Calculated properties

r2SCAN with independent particles and HSE06's gap, at 589 nm gives Zn2GeS4 (I-4) a birefringence at 589 nm, if that lies below the direct gap of 0.031 and a refractive index at 589 nm, if that lies below the direct gap of 2.49. linear response in PBEsol predicts that Sc2CuAl3 (R-3m) has an electron-phonon coupling λ of 0.31. at 0 K, r2SCAN predicts that LaYS3 (R3c) has a largest clamped Pockels coefficient r of 1.65 pm/V, a clamped n³r in the best direction of 22.2 pm/V and a largest clamped n³r over the permittivity along the field of 1.44 pm/V. DFT-r2SCAN predicts that NaNbWB6 (R3m) has a phonon-limited resistivity at 300 K along the best direction in r2SCAN of 14.04 μΩ cm, a ratio of the highest to the lowest resistivity by direction in r2SCAN of 1.22, a phonon-limited resistivity at 77 K by Ziman's formula in r2SCAN of 1.27 μΩ cm, a rise of the phonon-limited resistivity with temperature at 300 K in r2SCAN of 0.488 % per K, a Drude lifetime of the electrons at 300 K in r2SCAN of 33.1 fs and a plasma energy in r2SCAN of 3.04 eV. DFT-r2SCAN gives K2GeF6 (P63mc) a net magnetic moment of 0.00 μB per atom. GW (G₀W₀@r2SCAN) gives NaInS2 (R-3m) a calculated band gap of 3.28 eV. Measurements on it find a band gap of 2.3 eV. DFT-r2SCAN gives BiInO3 (Pnma) an electronic permittivity by r2SCAN of 5.71. DFT-r2SCAN predicts that brannerite-type ThTi2O6 has a volume of 12.9 Å³ per atom. Measurements on it find a volume of 12.84 Å³/atom (diffraction). r2SCAN+D4 gives Ga3AsO6 (Pm) a volume of 12.4 Å³ per atom. r2SCAN+rVV10 predicts that CsPbF3 (Amm2) has a formation energy of -2.67 eV per atom. r2SCAN+rVV10 predicts that Na4AuBi5 (P4/mmm) has a formation energy of -0.23 eV per atom. r2SCAN+rVV10 gives Ga4GeS4 (I-4) a formation energy of -0.66 eV per atom. phonons alone in r2SCAN, at 300 K gives B2 CoAl a mean free path of electrons at 300 K in r2SCAN of 85.2 nm. DFT-r2SCAN gives AsO (P2_1/c) a density of 4.37 g/cm³ and a cohesive energy of 3.70 eV/atom. r2SCAN, static, by perturbation theory gives SrLuTcH6 (F-43m) a powder-averaged static d of 18.07 pm/V and a largest static d for like polarisations of 24.69 pm/V. r2SCAN, for the best-conducting or the mean polarisation predicts that B2 ScPt has an energy of the lowest plasmon for the best-conducting or the mean polarisation of 2.63 eV. r2SCAN+rVV10 predicts that AgGaI4 (I-4) has a lowest optical vibration at Γ of 32 cm⁻¹, a highest vibration at Γ, with the longitudinal shift of 229 cm⁻¹ and a mean frequency of the polar vibrations of 56 cm⁻¹. r2SCAN+rVV10 predicts that RbSbTe2 (R-3m) has a lowest optical vibration of 54 cm⁻¹ and a highest vibration at Γ, with the longitudinal shift of 165 cm⁻¹. r2SCAN+D4 predicts that LuBiO3 (R3c) has a net magnetic moment of 0.00 μB per atom. G₀W₀@r2SCAN (with r2SCAN's spin-orbit coupling added) gives Tl4BaI6 (P4/mmm) a calculated least direct gap by G0W0 with spin-orbit coupling of 2.76 eV and a calculated excess of the least direct gap over the band gap by G0W0 with spin-orbit coupling of 0.09 eV. DFT-r2SCAN gives CoZrTa3Se4 (Pbam) a formation energy of -0.83 eV per atom. r2SCAN, for the best-conducting or the mean polarisation gives YCo2SnC (Cmcm) an energy of the lowest plasmon for the best-conducting or the mean polarisation of 16.40 eV. DFT (LDA) gives CeB2C (R-3m) a depth of absorption at 30.4 nm by TDDFT of 26.1 nm, a depth of absorption at 58.4 nm by TDDFT of 9.2 nm, a reflectance at 30.4 nm by TDDFT of 1.93 % and a reflectance at 58.4 nm by TDDFT of 8.2 %. r2SCAN+rVV10 predicts that KAcSiSe4 (P2_1) has a volume of 29.6 Å³ per atom.